crystal, symmetry, case, lab value, method, remark, result
Zn2VSe4, I-4, +2.4% biaxial strain in the (001) plane, -, PBEsol+DMFT, -, largest lasting moment of a d shell in the paramagnet 1.168 μB; largest instantaneous moment of a d shell 2.017 μB; mass enhancement of the quasiparticles 2.262
Pb5SiO8, #2, -, -, LAK, doubtful: it includes the strain energy of another functional's geometry, energy of formation -1.61 eV per atom
MoCuCo, #11, -, -, GGA-PBEsol, -, bulk modulus 248 GPa
BaLaCuS2Se, #63, "biaxially strained by +3% in the (100) plane, cell otherwise fixed", -, BLYP, -, calculated smallest direct gap 1.380 eV
Sc2FeTl4Sn2, #139, -, -, PBEsol+SOC, -, "density of states within about 0.2 eV of the Fermi level 0.729 states/eV per atom; largest spin moment on one atom 1.388 μB; largest orbital moment on one atom, in size 0.143 μB"
In2SnS, #122, +3% biaxial strain parallel to (001), -, GAM, -, "energy relative to the unstrained cell 7.191 meV/atom; mean in-plane stress, positive in tension 1.090 GPa"
antiperovskite Ba3SnO, -, -1.5% biaxial strain parallel to (001), -, r2SCANh+SOC, -, "calculated smallest direct gap 0.513 eV; energy relative to the unstrained cell 4.695 meV/atom; mean in-plane stress, positive in tension -1.486 GPa"
K2BaMnV2O8, #164, +2% biaxial strain parallel to (11-20), -, r²SCAN, doubtful: the result may have an error that comes from the set-up or the analysis, mean electron mass 1.91 electron masses
InGa5P6, #25, +1.5% shear deformation between [100] and [010], -, DFT-LDA, -, calculated smallest direct gap 1.196 eV
Be2Zn5S5Se2, #160, -, -, PET-OMat-S (machine-learned potential), -, lowest optical phonon at the zone centre (negative if imaginary) 35.67 cm⁻¹
BaLa2Ir, #166, +1% biaxial strain parallel to (0001), -, vdW-DF-cx, -, volume 37.2 Å³ per atom
VMnGaC, #164, -, -, HSE, doubtful: it includes the strain energy of another functional's geometry, energy of formation -0.24 eV per atom
ZnSnO3, Amm2, -, "ZnSnO3 (R-3): optical gap = 3.7 eV (at an unstated temperature, by optical absorption)", r²SCAN, -, calculated band gap 0.97 eV
Nb3Sb2, #166, at a pressure of 2 GPa, -, r2SCAN+D3(BJ)-ATM, -, calculated band gap 0.00 eV
tin(IV) sulfide, #14, -3% biaxial strain parallel to (100), unstrained SnS2 (P-3m1): density = 4.5 g/cm³ (288 to 298 K), HSE06+D3, -, lattice constant a 6.455 Å; lattice constant b 8.565 Å; lattice constant c 6.203 Å; density 3.605 g/cm³; mean distance to the nearest neighbour 2.389 Å; shortest distance from Sn to its first shell of neighbours 2.381 Å
Sn4GeS4Se6, #156, +2.4% uniaxial deformation along [0001], -, HSE06+D3, -, "calculated smallest direct gap 1.080 eV; energy relative to the unstrained cell 0.544 meV/atom; uniaxial stress, positive in tension 0.360 GPa"
Sc3Pd2Zn3Ga, #174, -, -, vdW-DF-C09, -, volume 16.8 Å³ per atom
TiWS2Se2, #164, +0.5% biaxial strain parallel to (0001), -, DFT-LDA, -, density of states within about 0.4 eV of the Fermi level 0.302 states/eV per atom
Ge2H12B2N2, #14, -, -, evGW0@PBEsol, -, calculated band gap 6.42 eV
Sc3Ag2, #139, -, -, HSE, -, volume 21.5 Å³ per atom
K2TaAlO6, #225, -, -, HISS, -, volume 11.7 Å³ per atom
TiSeS4, #10, -3.6% biaxial strain parallel to (100), -, r2SCAN+D3(BJ), -, volume 19.2 Å³ per atom
Co3CuAg4, P3m1, -, -, r2SCAN+rVV10, -, energy of formation 0.26 eV per atom
Ag4ZnCdO8, #216, -, -, rSCAN, "doubtful: the cells may be in different spin or electronic states, so their differences needn't come from the stated change", density of states within about 0.4 eV of the Fermi level 0.930 states/eV per atom